DFT results

According to LDA, SiSe2 (Pa-3) has a V/N of 18.9 Å^3/atom. Experiment gives SiSe2 (Ibam) a volume of 28.25 Å³/atom (diffraction).
According to MACE-MPA-0 (machine-learned potential), Na<sub>2</sub>Mn<sub>2</sub>PAs (P4mm, #99) (remark: doubtful: it relaxed to a cell whose proportions differ from the given one's by over 8%) has a G<sub>H</sub> of 27.07 GPa, a Hill-averaged Young's modulus of 63.94 GPa, a polycrystalline Poisson's ratio ν (Hill average) of 0.181, a v<sub>L</sub> (polycrystal) of 4.165 km s⁻¹, a polycrystalline transverse sound velocity of 2.600 km s⁻¹ and a θ<sub>D</sub> from the mean sound velocity of 324.9 K.
According to PBEsol, NaKCoF4 (I4mm) has a formation energy per atom of -2.23 eV/atom.
At the PBE+D3(BJ) level, indium monotelluride (P6<sub>3</sub>/mmc, #194) (uniaxial [11-20] strain of +1.6%, laterally clamped) (remark: without LO-TO splitting) shows a top zone-centre optical mode of 200 cm-1.
According to SevenNet-0 (machine-learned potential), Mg<sub>3</sub>Cd<sub>5</sub>O<sub>8</sub> (Pm, #6) has a formation energy per atom of -1.61 eV/atom.
At the LDA level, Pb<sub>4</sub>SSe<sub>3</sub> (Pmm2, #25) (remark: doubtful: the gap is so narrow that the bands may be inverted) shows a CBM effective mass of 0.12 mₑ.
According to LDA, a sheet of Sb2S3 (+4.8% uniaxial strain along a shortest lattice vector, other dimensions held) has a valence band maximum below the vacuum level of 5.85 eV.
According to r2SCAN, a two-dimensional (2D) nanosheet of Sn<sub>6</sub>MgZnO<sub>8</sub> (+4% in-plane biaxial strain) (remark: doubtful) has a valence band maximum below the vacuum level of 4.93 eV.
According to PBEsol, MgLa3 (Pm-3m) has a V/N of 31.7 Å^3/atom.
At the LDA level, HfWO<sub>5</sub> (I4mm, #107) shows a computed bandgap of 1.41 eV.
At the PBE level, Mg<sub>3</sub>Li<sub>2</sub>Au (P-3m1, #164) shows a DOS within ~0.2 eV of E<sub>F</sub> of 0.341 states/eV per atom.
According to PBEsol, Ca3AsSb (Pm-3m) has a computed bandgap of 0.42 eV.
At the PBE level, TiVO<sub>4</sub> (I-4m2, #119) shows a DOS within ~0.2 eV of E<sub>F</sub> of 0.550 states/eV per atom, a spin polarisation near the Fermi level of 95.37 % and a maximum spin magnetic moment on a single atom of 0.976 μ_B.
At the PBE level, TiMoN (F222, #22) shows a V/N of 12.1 Å^3/atom.
At the PET-OMat-S (machine-learned potential) level, V<sub>2</sub>PdNiSi<sub>2</sub> (R3m, #160) shows an incompressibility of 141 GPa.
According to r2SCAN, TiRuIrAl (P4mm, #99) (remark: without LO-TO splitting) has a top zone-centre optical mode of 413 cm-1.
At the PBE level, In<sub>3</sub>NSb<sub>2</sub> (Immm, #71) (using the In<sub>3</sub>NAs<sub>2</sub> cell parameters) shows an average nearest-neighbor distance of 2.564 Å and a Sb-site bond length averaged over the 6 nearest neighbours of 2.936 Å.
At the PBEsol level, TiHf (Pmm2, #25) shows a crystallographic density D<sub>x</sub> of 9.838 g/cm3, an average nearest-neighbor distance of 2.790 Å, a unit-cell parameter a of 2.987 Å, a lattice constant b of 4.708 Å, a cell length c of 8.152 Å and a d<sub>avg</sub> (Hf site to first-shell neighbours) of 3.062 Å.
At the RPBE level, Ni<sub>2</sub>PtPd (Pmmm, #47) shows a DOS within ~0.2 eV of E<sub>F</sub> of 1.456 states/eV per atom, an avg. Fermi velocity v<sub>F</sub> of 2.605 10⁵ m/s, a spin polarisation near the Fermi level of -64.20 % and a maximum spin magnetic moment on a single atom of 0.790 μ_B.
At the LDA level, GaAl<sub>3</sub>P<sub>4</sub> (Pmm2, #25) shows a computed bandgap of 0.00 eV.
According to MACE-MPA-0+D3(BJ) (machine-learned potential), W<sub>2</sub>S<sub>3</sub>Te (Imm2, #44) has a V/N of 19.6 Å^3/atom.
According to PET-OMat-S (machine-learned potential), SnGe<sub>3</sub>O<sub>8</sub> (Cmmm, #65) (+1.2% strain applied along the [010] axis) has an energy difference ΔE with respect to the unstrained lattice of 1.568 meV/atom and a uniaxial stress (tension positive) of 3.974 GPa.
According to PBEsol, SnWO5 (Pm) (+2.4% uniaxial strain along [001]) (remark: doubtful: the gap is so narrow that the bands may be inverted) has a CBM effective mass of 0.42 mₑ.
At the GW (G0W0@PBE) level, PbFCl-type SrFCl shows a computed minimum direct band gap of 8.602 eV.
At the PBE level, HfSnSi2O8 (I-4m2) (+1% biaxial strain in the (110) plane) shows a strain perpendicular to the (110) plane of -1.167 %.
At the PBE+D3 level, Li<sub>3</sub>Ag<sub>3</sub>Sn<sub>2</sub> (R3m, #160) (-0.5% strain applied along the [1-100] axis) shows a DOS within ~0.2 eV of E<sub>F</sub> of 0.250 states/eV per atom.
At the PBE+D3(BJ) level, Bi<sub>2</sub>SbS<sub>3</sub> (P-3m1, #164) (under 1.5 GPa pressure) (remark: doubtful) shows a Fermi-level density of states of 0.500 states/eV per atom.
According to RPBE, vacancy-ordered double perovskite potassium hexabromostannate (Fm-3m, #225) ((110) biaxial strain, ε = -1%) has a computed minimum direct band gap of 1.146 eV.
According to PBE+rVV10L, zinc-blende SiGe ((110) biaxial strain, ε = -1.2%) has a lowest optical phonon frequency at Γ (imaginary shown as negative) of 406.2 cm-1.
At the HSE06 level, a two-dimensional (2D) nanosheet of bismuth telluride shows a computed bandgap of 1.36 eV.
According to WC, CrPb (P6<sub>3</sub>/mmc, #194) (using the CrSb cell parameters) has a net spin moment of 1.41 μ_B/atom.
According to PBE+D3, BiLuO<sub>3</sub> (P3m1, #156) has a hole eff. mass (directional harmonic avg.) of 0.460 mₑ, a G<sub>H</sub> of 25.69 GPa, a Hill-averaged Young's modulus of 72.28 GPa, a second-order elastic constant C<sub>11</sub> of 185.3 GPa and a second-order elastic constant C<sub>12</sub> of 132.2 GPa.